r2SCAN+U shifted to the HSE06 gap gives Sr2FeAlO5 (space group Cmc21, No. 36) an E_onset (direct absorption, α = 1/μm) of 3.75 eV, a calculated excess of the optical onset over the energy gap of 0.10 eV, an E_onset (direct absorption, α = 10/μm) of 3.94 eV, an optical absorption coefficient for vertical transitions at a wavelength of 589 nm of 0.00 per μm and a theoretical maximum power conversion efficiency of a 0.5 μm thick solar cell from direct absorption of 0.5 %. DFT-r2SCAN predicts that ScMg6Zr (space group P4/mmm, No. 123) has a magnetic moment of 0.00 μB per atom. DFT-r2SCAN predicts that BaSc2S4 (space group Cmcm) has an average volume per atom of 22.9 Å3/atom. r2SCAN+rVV10 predicts that BaCdI4 (space group I41/amd, No. 141) has an E_hull of 87 meV atom⁻¹, a cohesive energy of the solid of 2.88 eV atom⁻¹, a ρ_calc of 4.28 g/cm³ and a formation energy with SOC of -1.300 eV atom⁻¹. r2SCAN+rVV10 predicts that Ag3(CO3)2 (space group P-1, No. 2) has an effective mass of electrons at an angle of 3° to [111] of 0.44 mₑ, an effective mass of electrons at an angle of 32° to [110] of 8.0 mₑ and an effective mass of electrons at an angle of 12° to [1−10] of 21 mₑ. Measurements on Ti3Cu (P4/mmm) find a volume of 15.53 Å³/atom (diffraction). DFT-r2SCAN predicts that Ti3Cu (space group P4/mmm, No. 123) has an average volume per atom of 15.7 Å3/atom. r2SCAN+U gives Ag2MgCoF6 (space group P21/c, No. 14) a bulk-to-shear modulus ratio of 3.39, a compressional wave velocity of 4.90 km/s, a S-wave velocity VS of 2.26 km/s, an average acoustic velocity of 2.54 km/s, a ΘD of 328 K and a minimum lattice thermal conductivity κ_min of 0.99 W/(m K). DFT-r2SCAN gives Ti4PtBi2 (space group I4/mcm, No. 140) a Pt–Pt nearest-neighbor distance of 2.58 Å, a dNN(Ti–Pt) of 2.69 Å and a dNN(Ti–Bi) of 2.89 Å. r2SCAN+rVV10 predicts that Na3La3PaS8 (space group R-3m) has an electron DOS mass mde of 0.67 mₑ, an electron effective density of states (Nc) at room temperature of 1.4e+19 cm^-3, a ΔE to next CB (same spin) of 0.16 eV, an energy offset to the CBM of the other spin channel of 0.08 eV, a hole density-of-states effective mass of 10 mₑ and an effective density of states in the valence band at room temperature of 8.2e+20 cm^-3. r2SCAN+rVV10 predicts that C14H8O3 (space group C2/c, No. 15) has an electron DOS mass mde of 2.5 mₑ, an electron effective density of states (Nc) at room temperature of 1e+20 cm^-3, a spacing of the two lowest CBs of 0.37 eV, an effective hole mass of 7.0 mₑ, a hole density-of-states effective mass of 8.8 mₑ and an effective density of states in the valence band at room temperature of 6.6e+20 cm^-3. r2SCAN shifted to the HSE06 gap gives Bi4Cu3V2O14 (space group P-1, No. 2) a n∞ of 2.18, a high-frequency dielectric constant of 4.76, a refractive index at 589 nm of 2.24, a birefringence in the long-wavelength limit of 0.131, a birefringence at 589 nm of 0.153 and an Abbe no. of 26. r2SCAN+rVV10 gives SrPtSb (space group P-6m2, No. 187) a bulk resistivity times mean free path along the axis where the product is largest of 210 ×10⁻¹⁶ Ω m². DFT-r2SCAN predicts that Hf2NbCo (space group P4/mmm, No. 123) has an imaginary part of the interband dielectric function at 3 eV of 16 and an imaginary part of the interband dielectric function at 5 eV of 11. DFT-r2SCAN predicts that CePuMg2Hg4 (space group R-3m, No. 166) has an orbital-resolved DOS at EF for Ce 5d (eV⁻¹ per Ce atom) of 0.60, an orbital-resolved DOS at EF for Ce 4f (eV⁻¹ per Ce atom) of 0.42, an orbital-resolved DOS at EF for Pu 6d (eV⁻¹ per Pu atom) of 0.48, an orbital-resolved DOS at EF for Pu 5f (eV⁻¹ per Pu atom) of 2.49 and an orbital-resolved DOS at EF for Hg 5d (eV⁻¹ per Hg atom) of 0.017. r2SCAN+U predicts that MgCrF6 (space group R-3, No. 148) has an electron effective mass of 8.50 mₑ. DFT-r2SCAN predicts that C10H4N2S6 (space group P-1, No. 2) has a r2SCAN gap without SOC of 0.46 eV.